DFT results

Crystal  Space group  Case  expt.  Functional  Result
W2AlGaB2  C2  -  -  r2SCAN  a 3.214 Å; cell parameter along the b axis 13.81 Å; unit cell dimension c 3.118 Å
In3GaAlN5  R3m  Ge substituting for Ga, 1 in 4  -  PBE  a 3.411 Å; unit cell dimension c 42.24 Å; mean dopant–neighbour distance over the 4 closest atoms 1.979 Å; lattice volume change on a per-atom basis 0.650 %
In3GaSe2S2  R3m  As_Se defect (site 1 of 2), 1 in every 8 substituted  -  PBE+D3(BJ)  a 3.885 Å; unit cell dimension c 48.08 Å; mean dopant–neighbour distance over the 3 closest atoms 2.618 Å; lattice volume change on a per-atom basis -0.800 %
TiOBr  Pmmn  -  a = 3.487, b = 3.787, c = 8.529 Å (diffraction, on the paper's own axes), density = 4.24 g/cm³ (orthorhombic, X-ray diffraction)  rev-vdW-DF2  a 3.365 Å; cell parameter along the b axis 4.020 Å; unit cell dimension c 7.961 Å; volumetric mass density 4.434 g cm⁻³; average distance from each atom to its closest neighbor 2.201 Å; mean interlayer d-spacing 7.961 Å